DFT results

InBi2O4Br [P4/mmm]; DFT-r2SCAN; computed energy band gap 1.98 eV
spinel magnesium indium oxide; DFT-HSE06; computed energy band gap 3.54 eV
BiC2O4F [C2/m]; DFT-HSE06; computed energy band gap 4.45 eV
Ti2ZnCaO6 [P4_2mc]; DFT-HSE06; computed energy band gap 3.62 eV
ScKO2 [R-3m]; DFT-HSE06; computed energy band gap 5.37 eV
RbAuH2 [P63/mmc]; an optimally tuned hybrid with spin-orbit coupling; computed energy band gap 5.76 eV
NaLa2Cu2Br2 [P-6m2]; DFT-r2SCAN; computed energy band gap 0.00 eV
Pb3MgZnTe5 [R3m]; DFT-HSE06; computed energy band gap 1.52 eV
BiNi2Te [P-6m2]; DFT-r2SCAN; computed energy band gap 0.00 eV
Al2Pb2Ba2O7 [P-3m1]; DD-r2SCANH with spin-orbit coupling; computed energy band gap 4.84 eV
strontium magnesium niobate (Sr3MgNb2O9) [P-3m1]; DFT-HSE06; computed energy band gap 4.25 eV
lead hexachloroplatinate (PbPtCl6) [R-3m]; DFT-HSE06; computed energy band gap 2.56 eV
cesium tetrachlorogallate (CsGaCl4) [Pnma]; DFT-HSE06; computed energy band gap 6.15 eV
sodium tetrachloroiodate (NaICl4) [P4/mbm]; DFT-HSE06; computed energy band gap 3.19 eV
AuLiSe2 [C2/c]; r2SCAN+rVV10; computed energy band gap 0.00 eV
tetragonal GeS2 [I-42d]; r2SCAN+D4; computed energy band gap 2.89 eV; vs experiment: GeS2 (phase not stated): band gap 3.4 eV
NaAgSe [Pnma]; DFT-r2SCAN; computed energy band gap 0.41 eV
URb2O2Cl4 [C2/m]; DFT-HSE06; computed energy band gap 4.10 eV
LaPbOF3 [R3m]; DFT-r2SCAN; computed energy band gap 4.37 eV
Au4Hg2Tl [R-3m]; DFT-r2SCAN; computed energy band gap 0.00 eV
Nb2Cs3Cl15 [P321]; r2SCAN+rVV10; computed energy band gap 1.86 eV
YRb3F6 [R3]; TASK; computed energy band gap 10.12 eV
Ag2KAs [Pmmn]; DFT-r2SCAN; computed energy band gap 0.00 eV
GaMgCuTe3 [C222_1]; DFT-HSE06; computed energy band gap 1.67 eV
LaZnAsO [R-3m]; DFT-HSE06; computed energy band gap 1.66 eV; vs experiment: LaZnAsO (tetragonal ZrCuSiAs-type, P4/nmm): band gap 1.5 eV (quoted from earlier work)
LiZnB3C3 [C2/m]; DFT-r2SCAN; computed energy band gap 0.12 eV
CoScO3 [R3c]; DFT-HSE06; computed energy band gap 3.50 eV
Hf3GeO8 [P2]; DD-r2SCANH with spin-orbit coupling; computed energy band gap 6.34 eV
CuZn4PS3 [P3m1]; DD-RSH-CAM with spin-orbit coupling; computed energy band gap 1.07 eV
KF3 [R-3m], start: r²SCAN; GW (G0W0@r2SCAN); computed energy band gap 6.84 eV
Ir3Mg2Ge [P-3m1]; DFT-r2SCAN; computed energy band gap 0.00 eV
mercury(II) molybdate (HgMoO4) [I4_1/a]; DFT-HSE06; computed energy band gap 3.03 eV